## monoclinic In₆Se₇ (space group P2₁/m)
HSE06 hybrid DFT results
calculated least direct gap: 0.32 eV
calculated band gap with spin-orbit coupling: 0.31 eV
experiment: smallest direct gap 0.81 eV (20 K, microthermoreflectance), band gap 0.73 eV (300 K, microtransmittance)

## Ca2MgO3 (space group P-3m1)
HSE06 hybrid DFT results
net moment: 0.00 μB per atom

## orthorhombic RbBiCdTe₃ (space group Cmcm)
r²SCAN+rVV10 results
density: 6.13 g/cm³
energy above competing phases: -3 meV/atom
cohesive energy: 2.70 eV/atom

## orthorhombic TiNiSi (space group Pnma)
r2SCAN meta-GGA results
elongation of the equilibrium shape: 1
flatness of the equilibrium shape: 1.052
share of the equilibrium shape on its main form of face: 29 %
mean surface energy of the equilibrium shape: 2.40 J/m²
formation energy of a 5 nm particle: -0.622 eV per atom
sphericity of the equilibrium shape: 0.95